Computed values

crystal	symmetry	case	functional	remark	result	observed
Na3MnH6	R-3, no. 148	-	r²SCAN+rVV10	-	net moment 0.20 μB/atom	-
GeSSe	P3m1, no. 156	using the HfSSe cell parameters	rVV10	-	lowest optical phonon at the zone centre (negative if imaginary) 14.91 cm⁻¹	-
ordered FrBa0.5Sr0.5F3	Fm-3m, no. 225	+2% (111) biaxial strain, out-of-plane dimension fixed	PET-MAD-S 1.6 (machine-learned potential)	without LO-TO splitting	top optical phonon 389 cm-1	-
Pt2Mo-type MoNi2	Immm	-	GAM	-	density of states within about 0.2 eV of the Fermi level 0.748 states/eV per atom; mean Fermi velocity 3.590 10⁵ m/s	-
Nb2VRh	P4/mmm, no. 123	biaxially strained by +4.5% in the (001) plane	HSE06 hybrid DFT	-	calculated band gap 0.00 eV	-
Sr3Zn2O5	Immm, no. 71	-	DFT (PBEsol)	doubtful: the gap is so narrow that the bands may be inverted	hole mass (harmonic mean over directions) 1.709 m_e	-
ordered In0.25Ga0.75Sb0.5As0.5	P3m1, no. 156	-	r2SCAN meta-GGA	-	density of states within about 0.2 eV of the Fermi level 0.025 states/eV per atom	-
TaIrSi	F-43m, no. 216	biaxially strained by -2.25% in the (001) plane	PET-MAD-S 1.6 (machine-learned potential)	-	volume 17.1 Å³/atom	unstrained TaIrSi (Pnma): volume = 14.64 Å³/atom (diffraction)
PbZn3Te4	P-43m, no. 215	-	HSE06 hybrid DFT	-	volume 33.4 Å³/atom	-
Al4NAs2Sb	I-4, no. 82	-	DFT-LDA	-	bulk modulus 87 GPa	-
MoPt2Se4Te2	P-3m1, no. 164	-	r²SCAN+rVV10	-	lowest optical phonon at the zone centre (negative if imaginary) 27.88 cm⁻¹	-
SrIr5	P6/mmm, no. 191	-	HSE06 hybrid DFT	without LO-TO splitting	top optical phonon 178 cm-1	-
Rb2NaInI3Cl	Pm	-	evGW0@r²SCAN	-	calculated band gap 4.75 eV	-
TiNb2RuN4	P-3m1	-	SevenNet-0 (machine-learned potential)	without LO-TO splitting	top optical phonon 572 cm-1	-
CsRbLi4BiSb	Pmm2	-	r2SCAN meta-GGA	-	calculated band gap 0.88 eV	-
MgPb3S2Se2	R-3m	-	DFT (PBEsol)	-	volume 24.9 Å³/atom	-